According to r2SCAN+U, Na<sub>2</sub>Ni<sub>7</sub>O<sub>14</sub> (P-1) has an atomic volume of 11.6 Å³ per atom.
According to DFT-r2SCAN, AgAu (R-3m) has an atomic volume of 17.4 Å³ per atom.
According to DFT-r2SCAN, Cs<sub>2</sub>NaAl<sub>3</sub>F<sub>12</sub> (R-3m) has an atomic volume of 14.4 Å³ per atom. In the lab, Cs2NaAl3F12 (R-3m) shows a volume of 14.44 Å³/atom (diffraction).
According to DFT-HSE06, mullite-type YMn₂O₅ has an atomic volume of 10.8 Å³ per atom.